Computed values

Compound	Symmetry	System	Functional	Remark	Result	measured
Ti4SbN2S	P-6m2, no. 187	-	r2SCAN	-	density of states within about 0.2 eV of the Fermi level 0.475 states/eV per atom	-
ScCo3B	Pm-3m	-	LDA	-	density of states within about 0.2 eV of the Fermi level 0.728 states/eV per atom; spin polarisation near the Fermi level -17.83 %; largest spin moment on one atom 0.302 μB	-
CaMn2Sb2	P21/m	-	r2SCAN	doubtful: it relaxed to a cell whose proportions differ from the given one's by over 8%	density of states within about 0.2 eV of the Fermi level 0.347 states/eV per atom; spin polarisation near the Fermi level 43.47 %; largest spin moment on one atom 4.274 μB	CaMn2Sb2 (trigonal CaAl2Si2-type, P-3m1): ordered moment = 2.8 μB (for Mn, neutron diffraction)
Ti2YS	R3m, no. 160	-	BEEF-vdW	-	density of states within about 0.2 eV of the Fermi level 1.284 states/eV per atom; mean Fermi velocity 1.683 10⁵ m/s	-
Hf2TaCN	R3m, no. 160	-	vdW-DF-cx	-	density of states within about 0.2 eV of the Fermi level 0.224 states/eV per atom	-
Hf2Al	I4/mcm, no. 140	fixed Hf2Si cell	HSE06	-	density of states within about 0.2 eV of the Fermi level 0.662 states/eV per atom	-
TaMo6	R-3m, no. 166	(0001) in-plane biaxial strain of +1%	r2SCAN	-	density of states within about 0.2 eV of the Fermi level 0.486 states/eV per atom; energy relative to the unstrained cell 3.798 meV/atom; mean in-plane stress, positive in tension 3.849 GPa	-
Au4ZnGe2	P4/mmm, no. 123	fixed Rh4ZnGe2 cell	r2SCAN	-	density of states within about 0.2 eV of the Fermi level 0.257 states/eV per atom	-
RuW3CN3	Amm2, no. 38	-	HSE06	-	density of states within about 0.2 eV of the Fermi level 0.261 states/eV per atom	-
WP2	C2/m, no. 12	+3% uniaxial strain parallel to [100]	vdW-DF-cx	-	density of states within about 0.2 eV of the Fermi level 0.314 states/eV per atom	-
NiP	Cmcm, no. 63	-	OFR2	-	density of states within about 0.2 eV of the Fermi level 0.431 states/eV per atom; mean Fermi velocity 6.176 10⁵ m/s	-
AuSn	Fddd, no. 70	-	r2SCAN	-	density of states within about 0.2 eV of the Fermi level 0.470 states/eV per atom; energy relative to the P63/mmc structure 36.87 meV/atom	-